| Compound | Symmetry | System | Functional | Volume per atom [Å^3/atom] | experimental value |
|---|---|---|---|---|---|
| CaTiMoO6 | P312, No. 149 | -1% [0001] uniaxial strain | DFT (PBE) | 12.9 | - |
| HfN | P63/mmc, No. 194 | pressure: 5 GPa, input prototype: NiAs | PET-MAD-S 1.6 (machine-learned potential) | 11.7 | HfN (Fm-3m) at ambient pressure: volume 11.53 Å³/atom (diffraction) |